Calculated properties

We ran PET-MAD-S 1.6 (machine-learned potential) on Ag2BiGaSe4 (I-4) and found that its volume is 28.5 Å³ per atom.

When 2H-WSe₂ is calculated with rev-vdW-DF2, the volume is 20.7 Å³ per atom. Experimentally, it has a volume of 20.15 Å³/atom (diffraction).

When IrRh (Pmmn, no. 59) is calculated with AM05, the volume is 13.7 Å³ per atom.

When B₂AsSb (R3m, no. 160) (uniaxial [11̄00] strain of -1.5%) is calculated with DFT-r2SCAN, the volume is 15.8 Å³ per atom.

We ran DFT-HSE06 on Sc2MoGa3 (R-3m) and found that its volume is 17.6 Å³ per atom.

We ran DFT (LDA) on Ti₄S₂Se₅Te (P3m1, no. 156) and found that its volume is 19.7 Å³ per atom.

We ran rVV10 on Bi2STeCl2 (P3m1) (+2% uniaxial strain along [0001]) and found that its volume is 31.3 Å³ per atom.

We ran WC on LiMgP (P6₃mc, no. 186) and found that its volume is 17.9 Å³ per atom.

When LiZrPdGa (F4̄3m, no. 216) is calculated with DFT-r2SCAN, the volume is 15.6 Å³ per atom.

When Sc₄PAsBiSb (P2/m, no. 10) is calculated with BEEF-vdW, the volume is 23.0 Å³ per atom.

We ran DFT (LDA) on TlCdFCl₂ (P2₁/m, no. 11) and found that its volume is 23.0 Å³ per atom.

We ran BEEF-vdW on kesterite-type Cu₂ZnGeTe₄ and found that its volume is 28.9 Å³ per atom.

When Ca₂Sn₂SiP (P4mm, no. 99) is calculated with optB88-vdW, the volume is 27.4 Å³ per atom.

When Au₅Tl (Cmmm, no. 65) is calculated with DFT-HSE06, the volume is 18.7 Å³ per atom.

We ran rigid-ion Morse (force field) on MgZn₅O₆ (P3̄m1, no. 164) (at p = 3 GPa) and found that its volume is 9.0 Å³ per atom.

When In₂Al₃As₃P₂ (Imm2, no. 44) (at p = 4 GPa) is calculated with DFT-PBEsol, the volume is 22.6 Å³ per atom.

When ordered ZnS₀.₂₅Te₀.₇₅ (P3m1, no. 156) is calculated with Hartree-Fock, the volume is 29.4 Å³ per atom.

We ran PET-MAD-S 1.6 (machine-learned potential) on CsRbGeBrCl₃ (Imm2, no. 44) and found that its volume is 34.7 Å³ per atom.

When ordered Sr₂As₀.₅P₀.₅ (Cmcm, no. 63) is calculated with PET-OMAD-S (machine-learned potential), the volume is 30.7 Å³ per atom.

When Rb2NaTa3O9 (P-3m1) is calculated with DFT-HSE06, the volume is 12.8 Å³ per atom.

We ran DFT-r2SCAN on BeZnS₂ (Pmn2₁, no. 31) and found that its volume is 16.9 Å³ per atom.

When NaMgAsO₄ (I4̄, no. 82) (at p = 20 GPa) is calculated with DFT-PBEsol, the volume is 11.1 Å³ per atom.

When Sr₂CdI₆ (C2/m, no. 12) is calculated with vdW-DF3-opt1, the volume is 41.1 Å³ per atom.

We ran rVV10 on LuAlBr₅Cl (P1, no. 1) and found that its volume is 29.4 Å³ per atom.

When Sc₄GaB₃O₁₂ (P1̄, no. 2) is calculated with DFT-PBEsol, the volume is 11.3 Å³ per atom.

When ordered AlAs₀.₅Sb₀.₅ (R3m, no. 160) (uniaxial [0001] strain of +2%) is calculated with MACE-MPA-0 (machine-learned potential), the volume is 26.6 Å³ per atom.

When Ga2AlN2P (Imm2) (+0.5% biaxial strain in the (100) plane) is calculated with DFT-HSE06, the volume is 13.8 Å³ per atom.

We ran N12 on NaYRuH₆ (F4̄3m, no. 216) and found that its volume is 9.1 Å³ per atom.

We ran MACE-MPA-0 (machine-learned potential) on K2NiF4-type Ba₂SnO₄ (uniaxial [110] strain of -1%) and found that its volume is 16.9 Å³ per atom. In experiments on unstrained Ba2SnO4 (I4/mmm), the volume is 16.17 Å³/atom (diffraction).

We ran DFT-r2SCAN on LaTi₂Ir₂ (I4/mmm, no. 139) and found that its volume is 20.0 Å³ per atom.

When Fe₃Co₄Ga (P4/mmm, no. 123) is calculated with DFT-r2SCAN, the volume is 11.5 Å³ per atom.

When MgZn₃S₂Te₂ (R3m, no. 160) is calculated with DFT-PBEsol, the volume is 24.4 Å³ per atom.